## orthorhombic BiSnAu2(100) surface (Pmmn, No. 59), 6.6 Å film
PET-OMAD-S (machine-learned potential) results
surface energy: 0.66 J/m²

## β-HgS (F-43m), Ga substituting for Hg, 1 in 27
HSE06 results
remark: doubtful: it includes the strain energy of another functional's geometry
substitution energy: -1.01 eV

## Ti10Ga6N (P-31m), Sn substituting for Ti (site 1 of 3), 1 in 20
r2SCAN results
density of states within about 0.4 eV of the Fermi level: 0.830 states/eV per atom

## tetragonal AlZn3Cu4Ca2 (P-4m2, No. 115)
PBEsol results
density of states within about 0.4 eV of the Fermi level: 0.433 states/eV per atom

## rock-salt ScS, Sn substitutional on Sc, 1 in 16
PBEsol results
substitution energy: 4.35 eV

## B1 CdTe
TM results
volume: 27.2 Å³ per atom
expt.: CdTe (F-43m): volume 34.01 Å³/atom (diffraction)

## MnAu2Al (P4/mmm)
r2SCAN results
remark: not the ground state
lattice constant a: 4.333 Å
lattice constant c: 3.462 Å

## Pt2SnSe6, two-dimensional (2D) nanosheet
r2SCAN results
ionization potential: 6.12 eV

## orthorhombic Ga8PAs7 (Fmm2, No. 42), neutral antisite P on the As sublattice (site 1 of 3), 32-atom cell, from the pure elements
LDA results
remark: doubtful: it includes the strain energy of another functional's geometry
formation energy: -0.08 eV

## tetragonal MgFe2MnN (P4/mmm, No. 123)
r2SCAN+rVV10 results
volume: 12.0 Å³ per atom

## antifluorite Li2O, Bi substitutional on Li, 1 in 32
Hartree-Fock results
calculated widest gap near the Fermi level: 8.854 eV
calculated gap between filled and empty levels: 8.854 eV
expt.: undoped Li2O (Fm-3m): band gap 8.0 eV

## InSnSb (P3m1), Ga substituting for Sn, 11.1% Ga
r2SCAN-L results
density of states within about 0.4 eV of the Fermi level: 0.418 states/eV per atom

## tetragonal Au2Mg4Ca (P42/mnm, No. 136)
PET-MAD-S 1.6 (machine-learned potential) results
shear modulus (Hill average): 22.82 GPa
Young's modulus (Hill average): 60.51 GPa
elastic constant C11: 73.97 GPa
elastic constant C12: 42.08 GPa
elastic constant C13: 52.10 GPa
elastic constant C33: 87.76 GPa

## rhombohedral H3Fe2O3Cl (R-3m, No. 166), Cr substitutional on Fe (4-fold site), 1 in 8
PBEsol results
density of states within about 0.4 eV of the Fermi level: 0.528 states/eV per atom
spin polarisation near the Fermi level: -76.10 %
net spin moment of the cell: 31.9 μB
largest spin moment on one atom: 3.572 μB

## monoclinic PtSn2NbTe4Se4 (P2/m, No. 10)
SCAN results
remark: doubtful: it includes the strain energy of another functional's geometry
formation energy: -0.34 eV per atom

## orthorhombic Cs2S(010) surface (Pnma, No. 62), 13.2 Å film
HSE03 results
calculated band gap: 1.95 eV

## cubic Fe4MnSc (F-43m, No. 216), Al substitutional on Fe, 1 in 16
PBEsol+DMFT results
largest lasting moment of a d shell in the paramagnet: 3.700 μB
largest instantaneous moment of a d shell: 3.827 μB

## monoclinic MoWS3Se (Cm, No. 8), two-dimensional (2D) nanosheet, 2 layers
LDA results
remark: doubtful
ionization potential: 5.92 eV

## MgRh5Zn4 (P4/mmm)
HSE06 results
calculated band gap: 0.00 eV

## ZrAgAl (P63/mmc), (11-20) surface, 9.1 Å film
LDA results
density of states within about 0.2 eV of the Fermi level: 1.049 states/eV per atom

## EuHgPb (P63mc), (10-10) surface, 17.2 Å film
PBEsol results
surface energy: 0.87 J/m²

## CoAu3Al6 (P3m1), Cu substituting for Au (next to 7 Al), 1 in 12
BEEF-vdW results
density of states within about 0.4 eV of the Fermi level: 0.263 states/eV per atom

## Zr5Al3 (I4/mcm), (101) surface, 12.0 Å film
r2SCAN results
mean distance to the nearest neighbour: 2.833 Å
distance between the film's outermost nuclei: 10.63 Å
shortest distance between two atoms: 2.700 Å

## cubic MnK4Cl6 (Im-3m, No. 229), S substitutional on Cl, 1 in 18
PBEsol results
substitution energy: 2.00 eV

## hexagonal GaSc3O(10-10) surface (P63/mmc, No. 194), 15.8 Å film
r2SCAN+rVV10 results
surface energy: 1.51 J/m²

## monoclinic Sc4GeTe4 (C2/m, No. 12)
HSE06 results
density of states within about 0.2 eV of the Fermi level: 0.043 states/eV per atom

## RbBa2TaO5 (Immm), (010) surface, 12.9 Å film
LDA results
remark: doubtful: it includes the strain energy of another functional's geometry
surface energy: 0.90 J/m²

## Hf3Ti4N7 (I4mm)
OFR2 results
remark: doubtful: it includes the strain energy of another functional's geometry
formation energy: -1.96 eV per atom

## Pb3SnSe4 (I4/mmm), (100) surface, 15.2 Å film
HSE06 results
calculated smallest direct gap: 0.695 eV

## tetragonal Hg2GeSiP4 (I-4, No. 82)
HSE06 results
formation energy: -0.07 eV per atom

## monoclinic CuScSrTe3(010) surface (P21/m, No. 11), 6.3 Å film
HSEsol results
ionization potential: 4.81 eV

## zircon VLuO4, H substitutional on O, 1 in 24
HSE06 results
substitution energy: 4.14 eV